DFT results

r²SCAN run on CsGaH3 in C2/m, no. 12 finished: volume per atom = 23 Å3/atom
GGA-PBEsol run on NbO2 in Pbcn, no. 60 finished: volume per atom = 12 Å3/atom; vs experiment: NbO2 (I41/a): volume 11.68 Å³/atom (diffraction)
r²SCAN run on TiNb3 in Cmcm finished: volume per atom = 18 Å3/atom
r²SCAN run on ThIr2Ge2 in I4/mmm, no. 139 finished: volume per atom = 18 Å3/atom
r²SCAN run on SrSmO(BO3) in P-6m2 finished: volume per atom = 14 Å3/atom
r²SCAN+rVV10 run on Pb2ThGe2O8 in R-3m finished: volume per atom = 14 Å3/atom
r²SCAN run on WSb2O7 in Pc, no. 7 finished: volume per atom = 13 Å3/atom
r²SCAN+rVV10 run on K2PdP2 in P2_1/m, no. 11, spin-restricted finished: volume per atom = 25 Å3/atom; vs experiment: K2PdP2 (Cmcm): volume 26.05 Å³/atom (diffraction)
r²SCAN+rVV10 run on ZnIn2S4 in R3m, no. 160 finished: volume per atom = 23 Å3/atom; vs experiment: volume 22.90 Å³/atom (diffraction)
r²SCAN run on La2Ni2Zn in Immm, no. 71 finished: volume per atom = 20 Å3/atom
GGA-PBEsol run on Ca2TiGeO6 in R-3, no. 148 finished: volume per atom = 11 Å3/atom
r²SCAN run on Ru2PdBe2 in I4/mmm, no. 139 finished: volume per atom = 11 Å3/atom
r²SCAN run on Ba5Ga5Bi in P-6m2 finished: volume per atom = 31 Å3/atom
r²SCAN run on Ca5In2Sb6 in Pbam, no. 55 finished: volume per atom = 31 Å3/atom
r²SCAN run on CsGaSbBr7 in Cm, no. 8 finished: volume per atom = 38 Å3/atom
r²SCAN run on ZnC4O4 in C2/m finished: volume per atom = 11 Å3/atom
r²SCAN run on Lu3GaZr2F20 in Pmn21 finished: volume per atom = 17 Å3/atom
r²SCAN+D4 run on Ti(SCN)2Cl2 in P2_1/c, no. 14 finished: volume per atom = 20 Å3/atom
r²SCAN+rVV10 run on ordered CuI0.5Br0.5 in I-42d, no. 122 finished: volume per atom = 24 Å3/atom
r²SCAN run on CaMg2Pd2 in I4/mmm, no. 139 finished: volume per atom = 21 Å3/atom
r²SCAN run on K2ScTcO6 in Fm-3m, no. 225 finished: volume per atom = 13 Å3/atom
GGA-PBEsol run on CaFe2Si2 in I4/mmm, no. 139 finished: volume per atom = 15 Å3/atom
r²SCAN+rVV10 run on Rb3TaO4 in P2_13, no. 198 finished: volume per atom = 21 Å3/atom
r²SCAN run on Mo3Mn in Pm-3n, no. 223 finished: volume per atom = 15 Å3/atom
r²SCAN run on PtAu in R-3m, no. 166 finished: volume per atom = 16 Å3/atom
r²SCAN run on KPtP in P-6m2, no. 187 finished: volume per atom = 24 Å3/atom
r²SCAN+rVV10 run on BiCuHgS3 in Pc, no. 7 finished: volume per atom = 22 Å3/atom
r²SCAN run on KGeH3 in R3m finished: volume per atom = 19 Å3/atom
optB86b-vdW run on tetragonal BiOCl in P4/nmm, no. 129 finished: volume per atom = 19 Å3/atom; vs experiment: volume 18.52 Å³/atom (diffraction)
r²SCAN run on RbAlBr3 in P2_1/c, no. 14 finished: volume per atom = 38 Å3/atom
r²SCAN run on YSiB3O8 in P2_1/c, no. 14 finished: volume per atom = 10 Å3/atom
HSE run on NaBiTi2O6 in R32, no. 155 finished: volume per atom = 11 Å3/atom